crystal  space group  system  functional  result  observed
hexagonal ordered Sn1.5Ge1.5N4  #174  C at the N position (next to 3 Sn), sublattice concentration 1/16  DFT-PBEsol  a-axis lattice constant 8.496 Å; c-axis length 3.231 Å; avg. dopant–NN distance (3 neighbors) 2.085 Å; relative change in volume per atom 1.218 %  -
hafnium ditelluride (HfTe2)  -  Bi at the Te position in a sheet, sublattice concentration 1/24  DFT-PBE  a-axis lattice constant 3.972 Å; thickness excluding van der Waals radii 3.754 Å; avg. dopant–NN distance (3 neighbors) 2.993 Å; ΔA_atom/A_atom -0.527 %  -
Cd2Zn4S3Te3  Cm  P substituting for Te (site 2 of 3), 1 in 9  DFT (r2SCAN)  a-axis lattice constant 13.80 Å; b 4.071 Å; c-axis length 11.91 Å; avg. dopant–NN distance (4 neighbors) 2.340 Å; relative change in volume per atom -2.213 %  -
beta-Mn-type Mo3Al2C  -  Si at the C position, sublattice concentration 1/4  DFT-PBEsol  a-axis lattice constant 6.932 Å; avg. dopant–NN distance (6 neighbors) 2.396 Å; relative change in volume per atom 4.765 %  -
Al2PAs  R3m  Sn substituting for Al (next to 3 As and 1 P), 1 in 16  DFT-PBE  a-axis lattice constant 3.992 Å; c-axis length 39.02 Å; avg. dopant–NN distance (4 neighbors) 2.608 Å; relative change in volume per atom 1.244 %  -
MgZnO2  P-4m2  Sb substituting for Mg, 1 in 8  DFT (LDA)  a-axis lattice constant 3.257 Å; c-axis length 4.484 Å; avg. dopant–NN distance (4 neighbors) 2.162 Å; relative change in volume per atom 3.855 %  -
Ge3Si3N8  Pm  -  DFT-PBEsol  a-axis lattice constant 7.817 Å; b 2.995 Å; c-axis length 7.848 Å  -
tetragonal HfZr2CN2  #107  -  DFT-PBE  a-axis lattice constant 3.257 Å; c-axis length 13.91 Å; mass per unit volume 9.027 g/cm³; mean nearest-neighbour (NN) spacing 2.286 Å; minimum atomic pair distance r_min 2.255 Å  -
Sn  Fm-3m  -  DFT-PBE  a-axis lattice constant 4.821 Å; mass per unit volume 7.039 g/cm³; mean nearest-neighbour (NN) spacing 3.409 Å; minimum atomic pair distance r_min 3.409 Å  Sn (β (white, body-centred tetragonal), I41/amd): density 7.29 g/cm³
zeta-Nb4C3  -  O at the C position (site 2 of 2), sublattice concentration 1/12  DFT-PBEsol  a-axis lattice constant 3.134 Å; c-axis length 30.27 Å; avg. dopant–NN distance (6 neighbors) 2.305 Å; relative change in volume per atom 0.209 %  -
delta-gallium selenide  -  Si at the Ga position (site 1 of 4), with 4.17% silicon  rev-vdW-DF2  a-axis lattice constant 3.793 Å; c-axis length 31.93 Å; avg. dopant–NN distance (4 neighbors) 2.397 Å; relative change in volume per atom -0.382 %  -
triclinic In3Ga2AlSb6  #1  Sn at the In position (site 1 of 3), sublattice concentration 1/6  DFT-PBEsol  a-axis lattice constant 4.506 Å; b 7.772 Å; c-axis length 11.85 Å; avg. dopant–NN distance (4 neighbors) 2.851 Å; relative change in volume per atom 1.052 %  -
gallium(II) sulfide (GaS)  -  freestanding sheet  DFT-PBE  a-axis lattice constant 3.642 Å; mean nearest-neighbour (NN) spacing 2.371 Å; thickness excluding van der Waals radii 4.671 Å; mean interatomic distance between sulfur and its 3 nearest neighbouring atoms 2.371 Å  -
trigonal SrMg2Sb2  #164  Cd at the Mg position, sublattice concentration 1/12  DFT (r2SCAN)  a-axis lattice constant 4.725 Å; c-axis length 7.870 Å; avg. dopant–NN distance (4 neighbors) 2.914 Å; relative change in volume per atom 0.053 %  -
α-NaS  P-62m  -  DFT-PBEsol  a-axis lattice constant 7.594 Å; c-axis length 5.267 Å; mass per unit volume 2.085 g/cm³; mean nearest-neighbour (NN) spacing 2.505 Å; minimum atomic pair distance r_min 2.135 Å  a = 7.629, c = 5.394 Å (X-ray rotation and powder photographs), density 2.01 g/cm³ (α, Na2O2 type)
scheelite-type silver pertechnetate  -  -  DFT-PBE  a-axis lattice constant 5.495 Å; c-axis length 11.62 Å; mass per unit volume 5.107 g/cm³; mean nearest-neighbour (NN) spacing 1.866 Å; mean interatomic distance between technetium and its 4 nearest neighbouring atoms 1.735 Å  a = 5.319, c = 11.875 Å (scheelite, X-ray diffraction)
rhombohedral silver bifluoride (AgHF2)  #166  Cd at the Ag position, sublattice concentration 1/8  DFT-PBEsol  a-axis lattice constant 3.648 Å; c-axis length 14.40 Å; avg. dopant–NN distance (6 neighbors) 2.259 Å; relative change in volume per atom -0.385 %  -
tetragonal WGeSi  #123  Zn at the Si position, with 25% zinc  DFT-PBEsol  a-axis lattice constant 3.244 Å; c-axis length 8.143 Å; avg. dopant–NN distance (10 neighbors) 2.673 Å; relative change in volume per atom 0.987 %  -
GaAl2Sb3  Cm  Si substituting for Sb (next to 2 Al and 2 Ga), 1 in 15  DFT-PBE  a-axis lattice constant 7.554 Å; b 13.16 Å; c-axis length 4.375 Å; avg. dopant–NN distance (4 neighbors) 2.463 Å; relative change in volume per atom -1.859 %  -
rhombohedral MgSnBi2  #160  Sb at the Sn position, sublattice concentration 1/7  DFT-PBE  a-axis lattice constant 4.864 Å; c-axis length 22.36 Å; avg. dopant–NN distance (4 neighbors) 3.054 Å; relative change in volume per atom -0.597 %  -
TaMoS4  Cm  -  PBE+D3(BJ)  a-axis lattice constant 11.91 Å; b 3.234 Å; c-axis length 5.611 Å; mass per unit volume 6.306 g/cm³; mean nearest-neighbour (NN) spacing 2.421 Å; β (conventional cell) 99.07 deg  -
Cd5S3Se2  Cm  Te substituting for Se (site 1 of 2), 1 in 6  DFT-PBEsol  a-axis lattice constant 7.278 Å; b 4.202 Å; c-axis length 17.35 Å; avg. dopant–NN distance (4 neighbors) 2.745 Å; relative change in volume per atom 1.348 %  -
orthorhombic ordered Hf0.25Zr0.75O2  #25  Nb at the Zr position (site 1 of 2), sublattice concentration 1/6  DFT-PBEsol  a-axis lattice constant 3.576 Å; b 7.142 Å; c-axis length 5.149 Å; avg. dopant–NN distance (4 neighbors) 2.002 Å; relative change in volume per atom -0.554 %  -
Sb2STe2  R3m  Br substituting for S, 1 in 7  PBE+D3(BJ)  a-axis lattice constant 4.185 Å; c-axis length 28.98 Å; avg. dopant–NN distance (3 neighbors) 3.074 Å; relative change in volume per atom 1.946 %  -